Simulation summary

| compound | symmetry | system | functional | remark | calculated smallest direct gap [eV] | observed |
|---|---|---|---|---|---|---|
| FeSi-type RuSi | P2_13 | - | HSE06 hybrid DFT | doubtful: the step to a band edge, which was taken from another method's bands, may not hold here | 0.815 | band gap 0.31 eV (activated resistivity) |
| sinoite (Si2N2O) | - | - | r²SCAN+D3(BJ) | - | 5.652 | - |
| chalcopyrite CuInS2 | - | (110) slab, slab thickness = 3.9 Å | GGA-PBEsol | - | 1.399 | bulk CuInS2 (chalcopyrite, I-42d): band gap 1.55 eV |
| theta-Al2O3 | - | - | HSE06@PBE | - | 6.518 | Al2O3 (sapphire, R-3c): band gap 9.0 eV (300 K) |